DFT results

ordered Sc₀.₅Al₀.₅N (space group P3m1), P = 10 GPa by HSE06 → calculated Eg^dir 3.206 eV
Mg₂CuGaSe₄ (space group I4̄2m) by PBEsol+D3 (remark: doubtful: it includes the strain energy of another functional's geometry) → formation energy from the elements -0.81 eV atom⁻¹
Cu₂ZnHfS₄ (space group I4̄2m), biaxially strained by -0.8% in the (001) plane by PBEsol → lowest q = 0 optical phonon frequency ν_opt (minus sign if imaginary) 59.63 cm-1
Cs2CaMgAs2 (space group P-4m2) by HSE06 → calculated band gap 1.86 eV
CdZnIn₄O₈ (space group F4̄3m) by PBEsol → cell volume per atom 13.3 A^3/atom
Fr2Na3BrCl4 (space group Cm) by PBEsol → static dielectric constant 6.6
CuNiZn₂ (space group P4/mmm) by PBEsol → lowest q = 0 optical phonon frequency ν_opt (minus sign if imaginary) 132.2 cm-1
Hf8Ir2AgAu (space group I4/mmm) by r2SCAN → formation energy from the elements -0.50 eV atom⁻¹
AuBr₃ (space group R3̄m) by r2SCAN → lowest q = 0 optical phonon frequency ν_opt (minus sign if imaginary) -55.20 cm-1
GaAl₂B₂Sb₅ (space group R3m) by PET-OMat-S (machine-learned potential) → lowest q = 0 optical phonon frequency ν_opt (minus sign if imaginary) 37.39 cm-1
LaAuGa₂Al₄ (space group P4/mmm) by PBEsol → ρ(300 K) 29.0 uOhm cm
Ag2CdSiS4 (space group Pmn21), +1.2% biaxial strain in the (010) plane by PBEsol (remark: doubtful) → static dielectric constant 9.8
AcCuF₆ (space group C2/m) by r2SCAN → largest atomic spin magnetic moment 1.228 μ_B
Sn₂GeSiO₈ (space group C2/m) by PBEsol → bulk modulus B 225 GPa
Au₆As₂O₆SeS (space group R3) by r2SCAN → calculated Eg^dir 1.332 eV
SrCu₂Si₂ (space group I4/mmm) by HSE12s → electronic DOS in a window of about ±0.2 eV centered on the Fermi energy 0.271 states/eV per atom
Hf2ZrS4Se2 (space group Cm) by rev-vdW-DF2 → orientationally averaged effective hole mass (harmonic average) 0.671 m0, mixing enthalpy with respect to P31m Hf₃S₄Se₂ and P31m Zr₃S₄Se₂ 0.944 meV per atom
CsPbBr₃ (space group Cmcm) by SOGGA → calculated band gap 2.59 eV
S (space group C222₁), +1.5% (001) biaxial strain, out-of-plane dimension fixed by HSE06+D3 → calculated band gap 2.95 eV; vs measured: unstrained S (Fddd): band gap 2.5 eV
CdGa₂Se₄ (space group P4̄2m) by r2SCAN (remark: without LO-TO splitting) → highest-frequency Γ mode without LO–TO splitting 268 cm-1; vs measured: CdGa2Se4 (I-4): highest zone-centre phonon 257 cm⁻¹ (single crystal, room-temperature Raman)
KRbSnCl6 (space group P3m1) by LDA → G_VRH 5.72 GPa, E_VRH 15.70 GPa, Γ-point frequency of the computational cell's topmost phonon branch 304.5 cm-1, isotropic Poisson ratio (VRH) 0.371
InBrI₂ (space group P1̄) by r2SCAN+D3(BJ) → formation energy from the elements -0.97 eV atom⁻¹
YNiSi (space group P6₃/mmc) by LDA → electronic DOS in a window of about ±0.2 eV centered on the Fermi energy 0.957 states/eV per atom
Ca2Sn3O8 (space group C2/m) by HSE06 → formation energy from the elements -2.16 eV atom⁻¹